With SevenNet-l3i5 (machine-learned potential), we obtain for a neutral Mg-site vacancy (V_Mg) in rhombohedral Pb3MgSe4 in R-3m, rhombohedral (supercell size: 32 atoms, reference: pure elements) a ΔEf of 2.7 eV.

With MACE-MPA-0 (machine-learned potential), we obtain for triclinic Hg3Cd2ZnTe6 in P1, triclinic a ΔHf of -0.3 eV atom⁻¹.

With DFT-PBEsol, we obtain for a two-dimensional structure of dithallium oxide (Tl2O) an ionization energy of 4.9 eV.

Calculations on matlockite-type SrFCl with SevenNet-l3i5+D3(BJ) (machine-learned potential) yield an average volume per atom of 20 Å3/atom. Experiment gives SrFCl (P4/nmm) a volume of 19.74 Å³/atom (diffraction).

With DFT-PBE, we obtain for the (10-11) rhombohedral Cu3Pd2 surface in R-3m, rhombohedral (7.0 Å thin film) a work function φ of 4.8 eV.

Calculations on the (11-20) rhombohedral ZnSiSb2 surface in R3m, rhombohedral (10.7 Å thin film) with DFT-PBEsol (remark: doubtful: it includes the strain energy of another functional's geometry) yield a surface energy of 0.5 J/m2.

With HSE06@PBE, we obtain for the (001) surface of BaSiN2 in Cmce (7.7 Å film) an ionization energy of 3.8 eV.

With RPBE, we obtain for orthorhombic TaScBa2O6 in Amm2, orthorhombic (remark: doubtful: it includes the strain energy of another functional's geometry) a ΔHf of -2.9 eV atom⁻¹.

Calculations on trigonal MgBaLi2AsPO8 in P3, trigonal with PBEsol+D3 yield an average volume per atom of 11 Å3/atom.

With DFT-PBE, we obtain for tetragonal Ta3Hf2C5 in I4/mmm, tetragonal (remark: without LO-TO splitting) an ω_max(Γ) of 637 cm^-1.

With DFT-PBE, we obtain for the (001) rock salt scandium(III) nitride surface in Fm-3m, cubic (20.3 Å thin film) a surface energy of 1.2 J/m2.

Calculations on monoclinic Si12ON15 in Pm, monoclinic with HSEsol yield a calculated maximum bandgap in the neighbourhood of the Fermi energy of 4.677 eV and a calculated electronic gap between occupied and empty levels of 0.000 eV.